Calculated properties

We ran GGA-PBEsol on Ni8Hf [I4/mmm] and found that its elastic constant C13 is 176.8 GPa, its elastic constant C33 is 289.2 GPa, its elastic constant C44 is 122.7 GPa, its maximum spin magnetic moment on a single atom is 0.306 Bohr magnetons, its VRH Poisson's ratio is 0.319 and its polycrystalline longitudinal sound velocity is 5.599 km/s.
We ran HSE06 hybrid DFT on Ga4InN5 [P1] and found that its calculated E_gap is 2.23 eV. In experiments on Ga4InN5 (alloy, P63mc), the band gap is 2.66 eV (film, 45 nm, band-edge photoluminescence peak).
When BP [P63/mmc] is calculated with r2SCAN+rVV10, the lattice constant a is 3.199 Å, the lattice parameter c is 7.899 Å, the mass per unit volume is 1.982 g/cc, the average distance from each atom to its closest neighbor is 1.847 Å and the avg. distance from P to its 3 NNs is 1.847 Å. Experiment gives BP (cubic, F-43m) a density of 2.9 g/cm³ (298 K).
We ran HSE06 hybrid DFT on germanium substituting for carbon (next to 3 Hf and 3 V) in VHf2C3 [P-3m1] (1 in 12) and found that its density of electronic states g(E) within roughly 0.4 eV on either side of the Fermi level is 0.231 states/eV per atom.